First-principles data

DFT (r2SCAN) predicts that Li2SO4·H2O [P21] has a ΔEf of -1.75 eV atom⁻¹. Measurements on it find a formation enthalpy of -411.57 kcal/mol for Li2SO4(H2O) (298 K). optB88-vdW predicts that Rh2Si [#62] has a ΔEf of -0.64 eV atom⁻¹. PBE+U predicts that Eu3Fe5O12 [#230] has a ΔEf of -2.29 eV atom⁻¹. rVV10 predicts that Y5Sn3 [#193] has a ΔEf of -0.72 eV atom⁻¹. When Y5Sn3 (P63/mcm) is measured, the formation enthalpy is -582.4 kJ/mol, or -0.7545 eV/atom (calorimetry). r²SCAN+D3 gives rock-salt ZrN [#225] a ΔEf of -2.01 eV atom⁻¹. Measurements on it find a formation enthalpy of -88 kcal/mol (rock-salt, 298 K). B3LYP gives YB6 [#221] a ΔEf of -0.45 eV atom⁻¹. r²SCANh predicts that weissbergite (TlSbS2) has a ΔEf of -0.42 eV atom⁻¹. PBE+D3 gives rock-salt TiC [#225] a ΔEf of -0.90 eV atom⁻¹. In experiments on TiC (Fm-3m), the formation enthalpy is -184.1 kJ/mol (NaCl type, 298 K). vdW-DF-cx gives VCl3 [#148] a ΔEf of -1.41 eV atom⁻¹. Measurements on VCl3 (R-3) find a formation enthalpy of -581 kJ/mol (BiI3 type). vdW-DF-cx gives CdI2-type MgI2 a ΔEf of -1.09 eV atom⁻¹. In the lab, it shows a formation enthalpy of -86 kcal/mol, or -1.24 eV/atom (298 K). SCAN gives chalcopyrite CdSiAs2 a ΔEf of -0.17 eV atom⁻¹. Measurements on it find a formation enthalpy of -74.5 kJ/mol. r²SCAN+D3 gives green phase BaY2CuO5 a ΔEf of -3.03 eV atom⁻¹. When BaY2CuO5 (Pnma) is measured, the formation enthalpy is -2660 kJ/mol (orthorhombic Pnma, 298 K, dissolution calorimetry). r²SCAN+D3 gives Ce3Pd3Bi4 [#220] a ΔEf of -0.89 eV atom⁻¹. r²SCAN+rVV10 gives A15 Cr3Ir a ΔEf of -0.03 eV atom⁻¹. SCAN predicts that Sr2(VO)3(SeO3)5 [#62] has a ΔEf of -1.88 eV atom⁻¹. RPBE predicts that A15 V3Si [Pm-3n] has a ΔEf of -0.45 eV atom⁻¹. Experimentally, it has a formation enthalpy of -150.62 kJ/mol, or -0.39028 eV/atom (298 K).